{"compound": "Ba2Al4Si3Sn", "space_group": "No. 115", "method": "PBEsol+D3", "cell volume per atom [A^3/atom]": 22}
{"compound": "BaSrFe2Rh2P4", "space_group": "No. 21", "method": "optPBE-vdW", "cell volume per atom [A^3/atom]": 19}
{"compound": "KIF6", "space_group": "No. 148", "method": "DFT (r2SCAN)", "remark": "doubtful: two programs disagree under PBEsol", "cell volume per atom [A^3/atom]": 16}
{"compound": "MgAu2SnSe3Te", "space_group": "Cm", "method": "r2SCAN+SOC", "cell volume per atom [A^3/atom]": 28}
{"compound": "In2GeS", "space_group": "No. 122", "method": "DFT (LDA)", "cell volume per atom [A^3/atom]": 27}
{"compound": "InGaAl4P6", "space_group": "No. 156", "system": "ε_biax = -2% in the (0001) plane", "method": "MS0", "cell volume per atom [A^3/atom]": 21}
{"compound": "Lu2ScInO", "space_group": "No. 123", "method": "DFT (r2SCAN)", "cell volume per atom [A^3/atom]": 19}
{"compound": "Cd6Te5Se", "space_group": "No. 8", "system": "ε_biax = +0.75% in the (010) plane", "method": "MACE-MPA-0 (machine-learned potential)", "cell volume per atom [A^3/atom]": 36}
{"compound": "Hf2ZrS6", "space_group": "No. 8", "system": "uniaxial strain ∥ [100]: +2%", "method": "SOGGA", "cell volume per atom [A^3/atom]": 22}
{"compound": "tetragonal Ru2Ge3", "system": "under 6 GPa", "method": "PET-MAD-S 1.6 (machine-learned potential)", "cell volume per atom [A^3/atom]": 15, "expt.": "Ru2Ge3 (P-4c2) at ambient pressure: volume = 14.76 Å³/atom (diffraction)"}
{"compound": "Ti2Ge5C7", "space_group": "No. 160", "system": "ε_biax = +2.4% in the (0001) plane", "method": "DFT-PBEsol", "cell volume per atom [A^3/atom]": 13}
{"compound": "BeZn3SeTe3", "space_group": "No. 38", "method": "MACE-MPA-0 (machine-learned potential)", "cell volume per atom [A^3/atom]": 26}
{"compound": "Ga2NAs", "space_group": "No. 156", "system": "ε_biax = +1% in the (0001) plane", "method": "DFT-PBEsol", "cell volume per atom [A^3/atom]": 17}
{"compound": "Ga4P3As", "space_group": "Pmm2", "method": "sX-LDA", "cell volume per atom [A^3/atom]": 21}
{"compound": "MgK2ZnH6", "space_group": "No. 225", "method": "DFT-PBEsol", "cell volume per atom [A^3/atom]": 12}
{"compound": "Co2NbSi2", "space_group": "No. 139", "system": "ε_biax = +0.8% in the (100) plane", "method": "DFT (r2SCAN)", "cell volume per atom [A^3/atom]": 13}